Co4 Fe1 Mn1 Ni2 (space group #156), ε_biax = -1% in the (0001) plane; r2SCAN; theoretical energy band gap: 0.00 eV
Cl4 F2 Zr3, 2D form, uniaxially strained in-plane by +0.75%, normal to a shortest lattice vector; PW91; ionization potential (IP): 4.10 eV
MnFeNi6 (space group P4/mmm); PBE; DOS near E_F (about ±0.2 eV): 0.735 states/eV per atom; spin polarization near E_F: -28.47 %; maximum site-projected spin moment: 3.093 μB
Ni4AgCuBi2 (space group Pm); PET-OMat-S (machine-learned potential) (remark: doubtful: it relaxed to a cell whose proportions differ from the given one's by over 8%); modulus of rigidity (Hill average): 18.47 GPa; isotropic Young's modulus in the Voigt–Reuss–Hill (VRH) scheme: 51.73 GPa
Sb1 Se5 Ta1 (space group #107); MACE-MPA-0 (machine-learned potential); wavenumber of the lowest-lying optical phonon at the Brillouin zone centre (negative if imaginary): -40.61 cm-1
Co1 Ni1 W4 (space group #166); PET-OMat-S (machine-learned potential); wavenumber of the lowest-lying optical phonon at the Brillouin zone centre (negative if imaginary): -50.66 cm-1
nickel orthosilicate spinel; PET-OMat-S (machine-learned potential); average volume per atom: 9.6 A^3/atom; vs expt.: volume = 9.30 Å³/atom (293 K, diffraction)
Cu2 Ni1 (space group #225); RPBE; wavenumber of the lowest-lying optical phonon at the Brillouin zone centre (negative if imaginary): 165.6 cm-1